First-principles data

ZnMo2Ti3 [P4/mmm, no. 123]; PBEsol; volume 15.3 A^3/atom
CuTe [P4_2/mnm, no. 136]; r²SCAN; volume 25.2 A^3/atom; vs observed: CuTe (Pmmn): volume 21.37 Å³/atom (diffraction)
SrMg2Sb2 [I4/mmm]; HSE06; volume 29.3 A^3/atom; vs observed: SrMg2Sb2 (P-3m1): volume 29.96 Å³/atom (diffraction)
GaTa2C [R-3m, no. 166]; PET-MAD-S 1.6 (machine-learned potential); volume 14.2 A^3/atom
BiLi4RbCsSb [Pmm2, no. 25], at p = 4 GPa; MS2; volume 26.4 A^3/atom
HgCu2GeS2Te2 [Fmm2, no. 42], (010)-plane biaxial strain: +1.6%; PET-OMat-S (machine-learned potential); volume 25.4 A^3/atom
Cd4MgSeTe4 [Imm2, no. 44]; PBEsol; volume 32.7 A^3/atom
Ag2CdSnSe4 [I-42m]; PET-OMat-S (machine-learned potential); volume 28.9 A^3/atom
GeGa4STe6 [P-3m1, no. 164]; rVV10; volume 27.3 A^3/atom
Cu4AuZr [F-43m, no. 216], (111)-plane biaxial strain: +0.8%; EAM (force field); volume 13.9 A^3/atom
MoGeO2 [C2/m, no. 12], (010)-plane biaxial strain: -2%; HSE06; volume 11.3 A^3/atom
LiTa3O8 [Cm]; SevenNet-0 (machine-learned potential); volume 13.8 A^3/atom; vs observed: LiTa3O8 (C2/c): volume 11.41 Å³/atom (diffraction)
rock-salt BeO; r²SCAN; volume 5.9 A^3/atom; vs observed: BeO (P63mc): volume 6.90 Å³/atom (diffraction)
D022 HfAl3 [I4/mmm]; OFR2; volume 16.8 A^3/atom
PbRuTeO6 [P312], at 10 GPa; HSE06; volume 13.1 A^3/atom
V2CuC [R3m]; HSE06; volume 11.3 A^3/atom